Computed values

Th3As4 [I-43d]
functional: hybrid DFT (HSE06)
calculated minimum direct band gap: 0.74 eV
experiment: band gap 0.43 eV (experimental value quoted from the Gmelin handbook)